DFT results

monoclinic MoAs₂ in C2/m, (100) surface, 11.9 Å thin film
functional: PBE
remark: doubtful: it includes the strain energy of another functional's geometry
E_surf: 1.07 J/m²

rutile-type SiO₂, substitutional P impurity at the O site, sublattice concentration 1/16
functional: LDA
total spin moment ms of the cell: 1 μB
maximum local spin moment: 0.329 μB

monoclinic Ag₃SnP₇ in P2₁/m, (010) surface, 11.0 Å thin film
functional: r2SCAN+D3(BJ)
CBM depth below vacuum: 5.00 eV

rhombohedral Ba₄HfO₆ in R-3c
functional: HSE06@PBE
calculated electronic band gap: 4.65 eV

tetragonal MgC₂ in I4/mmm, (001) surface, 8.4 Å thin film
functional: HSE06@PBE
calculated Eg (direct): 4.121 eV

ilmenite-type LiNbO₃
functional: PBEsol
second-order elastic constant C44: 21.68 GPa
isotropic Poisson ratio (VRH): 0.304
longitudinal wave speed cL in a polycrystal: 5.644 km s⁻¹
isotropic aggregate VS: 2.994 km s⁻¹
Debye temperature from elastic constants: 447.6 K
measured: LiNbO3 (R3c): Poisson's ratio 0.25, longitudinal speed of sound 7.4 km/s, Debye temperature 503 K; LiNbO3 (trigonal, R3c): transverse speed of sound 3.777 km/s (single crystal, 293 K, Hill average of single-crystal constants, adiabatic, resonance)

monoclinic HfZrO₄ in P2₁/m
functional: HSE06
calculated electronic band gap: 5.96 eV

rhombohedral GaTe in R3m, 2D sheet, N = 2 layers
functional: optB88-vdW
harmonic mean of the directional hole effective masses: 1.284 m_e

rhombohedral AlP in R-3m, (0001) surface, 6.6 Å thin film
functional: PBEsol
calculated electronic band gap: 1.50 eV
measured: bulk AlP (zinc blende, F-43m): band gap 2.43 eV (298 K)

orthorhombic Ni₄GeSi₃ in Pmm2
functional: LDA
DOS within ~0.4 eV of EF: 0.317 states/eV per atom

rhombohedral VAlO₃ in R-3, (0001) surface, 13.6 Å thin film
functional: PBE
magnetic moment: 0.40 μB per atom

hexagonal YNbN₂S in P-6m2
functional: PET-OMat-S (machine-learned potential)
K0: 152 GPa

GaAl3N4 in P3m1
functional: PBEsol
calculated Eg (direct): 3.278 eV
measured: GaAl3N4 (alloy, P63mc): band gap 5.2 eV (film, doped, 295 K, photoluminescence)

rhombohedral Pb₄S₂SeTe in R3m, (11-20) surface, 8.8 Å thin film
functional: r2SCAN0
CBM depth below vacuum: 2.92 eV

trigonal SiGe in P-3m1, (11-20) surface, H-passivated thin film, t = 4.0 Å
functional: PBE
slab thickness between the outermost non-H nuclei: 1.969 Å
shortest distance between non-H atoms: 2.352 Å

orthorhombic PbSn in Pmma
functional: WC
remark: doubtful: it includes the strain energy of another functional's geometry
formation enthalpy: 0.17 eV per atom